Simulation summary

Measurements on K4Nb2S11 (Pca21) find a = 13.107, b = 7.471, c = 17.966 Å (293 K, diffraction, on the paper's own axes). optB86b-vdW predicts that K4Nb2S11 (Pca21) has a length of lattice vector a of 13.105 angstrom, a cell parameter along the b axis of 7.411 angstrom and a c of 17.822 angstrom. Measurements on LuPO4 (I41/amd) find a = 6.792, c = 5.954 Å (diffraction). PBE0 gives xenotime-type LuPO4 a length of lattice vector a of 6.825 angstrom and a c of 5.953 angstrom.